formula, space group, case, method, volume per atom [Å³ per atom], measured
ordered Mg0.5Zn0.5O, P3m1, -1.6% uniaxial deformation along [0001], DFT-LDA, 11, -
SnGe5, Imm2, +1.6% equibiaxial strain in (100), DFT (PBEsol), 25, -
CoCuAl, P3m1, -, MACE-MPA-0 (machine-learned potential), 12, -
ordered Ge0.625Si0.375, R3m, -, GFN1-xTB (tight binding), 23, -
Gd3AlC, Pm-3m, -, CHGNet 0.3.0 (machine-learned potential), 24, -
cooperite (PtS), -, -, DFT-LDA, 18, volume = 18.36 Å³/atom (diffraction)
Co3NiSi8, Pm-3m, +2.4% uniaxial deformation along [001], PET-MAD-S 1.6 (machine-learned potential), 13, -
SrN2, I4/mmm, -, r2SCAN meta-GGA, 15, -
Na2TaNbO6, P4/mmm, -, MACE-MPA-0+D3(BJ) (machine-learned potential), 13, -
MoHfCN, I-4m2, -, SevenNet-0 (machine-learned potential), 11, -
Si3C5, P-43m, -, DFT (PBEsol), 9, -
YScGaN3, Imm2, -1.5% equibiaxial strain in (001), MACE-MPA-0+D3(BJ) (machine-learned potential), 12, -